Calculated properties

[HSE] YScSe3 (Cmcm, no. 63): theoretical band-gap energy = 0.86 eV
[HSE] BaNb2O6 (Pbam, no. 55): theoretical band-gap energy = 4.13 eV; vs lab value: BaNb2O6 (C2221): band gap 3.77 eV (powder, diffuse reflectance)